Simulation summary

| Compound | Space group | System | Functional | Remark | Result | experiment |
|---|---|---|---|---|---|---|
| ordered Hg0.5Zn0.5S | P3m1, #156 | - | PBE0@PBE | - | theoretical widest gap near the Fermi level 1.827 eV; theoretical gap between filled and empty levels 1.827 eV | - |
| Cs2HF | R-3m, #166 | neutral Cu interstitial, 28-atom cell | PBEsol | doubtful: the moment doesn't fit the electron count, so bands are partly filled on this k-mesh | theoretical widest gap near the Fermi level 2.438 eV; theoretical gap between filled and empty levels 0.000 eV | - |
| Al2AsPO8 | I-4 | neutral Al vacancy, 24-atom cell | PBEsol | - | theoretical widest gap near the Fermi level 2.941 eV; theoretical gap between filled and empty levels 0.326 eV | - |
| MgZn3O4 | R-3m | - | HSEsol | - | theoretical widest gap near the Fermi level 3.092 eV; theoretical gap between filled and empty levels 3.092 eV | Mg0.25Zn0.75O (alloy, wurtzite, P63mc): band gap 3.8 eV (film, 300 K, optical absorption) |
| Sc2O3 | C2/m, #12 | F at the O position (4-fold site), 1 in 18 | LDA | - | theoretical widest gap near the Fermi level 3.557 eV; theoretical gap between filled and empty levels 0.000 eV | undoped Sc2O3 (Ia-3): band gap 6.3 eV |
| GeAsSe | - | Al substituting for Ge (site 2 of 2) in a sheet, 1 in 8 | r²SCAN+D3(BJ) | - | theoretical widest gap near the Fermi level 2.010 eV; theoretical gap between filled and empty levels 0.044 eV | - |
| Li2NbBiO6 | R-3, #148 | - | r2SCAN | - | theoretical widest gap near the Fermi level 1.492 eV; theoretical gap between filled and empty levels 1.492 eV | - |
| ZrO2 | P42/nmc | - | PBE0@PBE | - | theoretical widest gap near the Fermi level 6.804 eV; theoretical gap between filled and empty levels 6.804 eV | band gap 5.8 eV (tetragonal) |
| AlYO3 | P3m1, #156 | N at the O position (next to 1 Al), 16.7% N | HSE06 | - | theoretical widest gap near the Fermi level 1.026 eV; theoretical gap between filled and empty levels 0.000 eV; net spin moment of the cell 1 μB; largest spin moment on one atom 0.726 μB | - |
| LuScSi2O7 | C2, #5 | neutral O vacancy defect (site 3 of 4), 33-atom cell | HSE06 | - | theoretical widest gap near the Fermi level 5.494 eV; theoretical gap between filled and empty levels 5.494 eV | - |
| TiSnS3Se | P3m1, #156 | vanadium at the Ti position, 1 in 4 | HSE06 | doubtful: the moment doesn't fit the electron count, so bands are partly filled on this k-mesh | theoretical widest gap near the Fermi level 0.375 eV; theoretical gap between filled and empty levels 0.000 eV; net spin moment of the cell 2 μB; largest spin moment on one atom 1.820 μB | - |
| calcite-type GaBO3 | - | N at the O position, 16.7% N | PBE | - | theoretical widest gap near the Fermi level 1.928 eV | - |
| KNaMg2As2 | P4mm | neutral K vacancy, 24-atom cell | HSEsol | - | theoretical widest gap near the Fermi level 1.476 eV; theoretical gap between filled and empty levels 0.000 eV; largest spin moment on one atom 0.115 μB | - |
| FeSi-type RuSi | P213, #198 | - | PBEsol | - | theoretical widest gap near the Fermi level 0.243 eV; theoretical gap between filled and empty levels 0.243 eV | band gap 0.31 eV (activated resistivity) |
| ordered Ge1.5Si1.5N4 | P-6, #174 | - | HSEsol | - | theoretical widest gap near the Fermi level 4.780 eV; theoretical gap between filled and empty levels 4.780 eV | - |
| 2H-WSe2 | P63/mmc, #194 | P at the Se position, 1 in 16 | GFN1-xTB (tight binding) | - | theoretical widest gap near the Fermi level 0.602 eV; theoretical gap between filled and empty levels 0.000 eV | undoped WSe2 (P63/mmc): band gap 1.2 eV (indirect) |
| CsTlClI | P4mm, #99 | - | HSE06@PBE | - | theoretical widest gap near the Fermi level 3.335 eV; theoretical gap between filled and empty levels 3.335 eV | - |
| SrTiO3 | P4mm | neutral Sr vacancy, 40-atom cell | PBEsol+U | doubtful: the moment doesn't fit the electron count, so bands are partly filled on this k-mesh | theoretical widest gap near the Fermi level 2.222 eV; theoretical gap between filled and empty levels 0.000 eV | undoped SrTiO3 (Pm-3m): band gap 3.2 eV (bulk) |
| CdMnSe2 | Cm, #8 | Cl at the Se position (next to 3 Cd and 1 Mn), 1 in 16 | r2SCAN | - | theoretical widest gap near the Fermi level 1.276 eV; theoretical gap between filled and empty levels 0.000 eV | - |
| ordered Mg0.5Cd0.5In2O4 | F-43m, #216 | neutral O vacancy defect (next to 1 Cd and 3 In), 28-atom cell | PBEsol | - | theoretical widest gap near the Fermi level 0.521 eV; theoretical gap between filled and empty levels 0.521 eV | - |
| W2MoS3Se3 | - | Br at the S position (site 2 of 3) in a sheet, 1 in 9 | HSE06@PBE | - | theoretical widest gap near the Fermi level 1.260 eV; theoretical gap between filled and empty levels 0.627 eV; net spin moment of the cell 1 μB; largest spin moment on one atom 0.329 μB | - |
| ScBi2AlO6 | R-3, #148 | Pb at the Bi position, 1 in 8 | PBEsol | - | theoretical widest gap near the Fermi level 2.135 eV; theoretical gap between filled and empty levels 0.000 eV | - |
| Hf3Ge3N8 | Imm2, #44 | - | HSE06@PBE | - | theoretical widest gap near the Fermi level 1.813 eV; theoretical gap between filled and empty levels 1.813 eV | - |
| ordered In0.5Ga0.5P0.75As0.25 | Pm, #6 | Cd at the Ga position (site 1 of 2), 25% Cd | r2SCAN | - | theoretical widest gap near the Fermi level 0.892 eV; theoretical gap between filled and empty levels 0.000 eV | - |
| CaMgF4 | Cmmm | Sb substituting for Mg, 1 in 4 | HSE06@PBE | - | theoretical widest gap near the Fermi level 2.989 eV; theoretical gap between filled and empty levels 2.062 eV; net spin moment of the cell 1 μB; largest spin moment on one atom 0.340 μB | - |
| Mg3MnO4 | C2/m, #12 | - | PBEsol0 | - | theoretical widest gap near the Fermi level 4.559 eV; theoretical gap between filled and empty levels 4.559 eV; largest spin moment on one atom 4.201 μB | - |
| SnSi5C6 | R3, #146 | - | revPBE | - | theoretical widest gap near the Fermi level 2.425 eV; theoretical gap between filled and empty levels 2.425 eV | - |
| LiAsSe2 | C2/m, #12 | P at the As position, 1 in 8 | HSE06@PBE | doubtful: the step to a band edge, which was taken from another method's bands, may not hold here | theoretical widest gap near the Fermi level 0.275 eV; theoretical gap between filled and empty levels 0.275 eV | undoped LiAsSe2 (Cc): band gap 1.11 eV (powder) |
| MoSeTe | P-3m1, #164 | - | PBE+D3(BJ) | - | theoretical widest gap near the Fermi level 0.327 eV; theoretical gap between filled and empty levels 0.327 eV | - |
| ordered Hf0.25Zr0.75O2 | Pmm2, #25 | N at the O position (site 6 of 6), 1 in 16 | HSE06@PBE | - | theoretical widest gap near the Fermi level 3.083 eV; theoretical gap between filled and empty levels 1.530 eV; net spin moment of the cell 1 μB; largest spin moment on one atom 0.228 μB | - |
| SiC | P3m1, #156 | B at the C position (site 3 of 5), 1 in 20 | PBEsol | - | theoretical widest gap near the Fermi level 1.029 eV; theoretical gap between filled and empty levels 0.000 eV | undoped SiC (phase not stated): band gap 3.1 eV (polytype with 50% hexagonality) |
| NbO2 | I41/a, #88 | - | LAK | - | theoretical widest gap near the Fermi level 1.756 eV; theoretical gap between filled and empty levels 0.642 eV | NbO2 (distorted rutile (tetragonal), I41/a): band gap 0.76 eV (film, 300 K, spectroscopic ellipsometry and absorption spectroscopy) |